SnSi4O9 (space group C2), at 4.5 GPa | DFT (r2SCAN) | V/N 11 Å³ per atom
Ti-Mo-Al compound Ti3MoAl2 (space group P4/mmm), at 6 GPa | LAK | V/N 16 Å³ per atom
LiScSeTe (space group R3m) | SCAN+rVV10 | V/N 29 Å³ per atom
Ga4AlBAs6 (space group P3m1) | GFN1-xTB (tight binding) | V/N 22 Å³ per atom
Cd3S2Te (space group Cm), Cm order | Stillinger-Weber (force field) | V/N 28 Å³ per atom
Cu2CdSiS2Se2 (space group Fmm2) | DFT (r2SCAN) | V/N 21 Å³ per atom
In3AlP3As (space group P3m1) | DFT (PBEsol) | V/N 25 Å³ per atom
Sc2Zn2SiGe (space group P-6m2) | DFT (PBEsol) | V/N 16 Å³ per atom
lead silicide (Pb3Si13) (space group R3m), at 2 GPa | CHGNet 0.3.0 (machine-learned potential) | V/N 23 Å³ per atom
Ga4B4As6BiSb (space group Pm) | DFT (r2SCAN) | V/N 20 Å³ per atom
ordered In0.5Ga0.5As (space group R-3m), -0.75% biaxial strain in the (11-20) plane | CHGNet 0.3.0 (machine-learned potential) | V/N 22 Å³ per atom
Sn4GeS4Se6 (space group P3m1), +1.2% uniaxial strain along [0001] | r2SCAN+D3(BJ) | V/N 24 Å³ per atom
ordered Ga0.625Al0.375As (space group Cm), at 2 GPa | PET-OMat-S (machine-learned potential) | V/N 23 Å³ per atom
ruthenium palladium silicide (RuPd2Si4) (space group R-3m) | MACE-MPA-0 (machine-learned potential) | V/N 15 Å³ per atom
InGa5BSb7 (space group R3m) | PET-OMAD-S (machine-learned potential) | V/N 28 Å³ per atom
hexagonal Li3Sb (space group P63/mmc) | DFT (LDA) | V/N 18 Å³ per atom [experimental value: volume = 19.88 Å³/atom (diffraction)]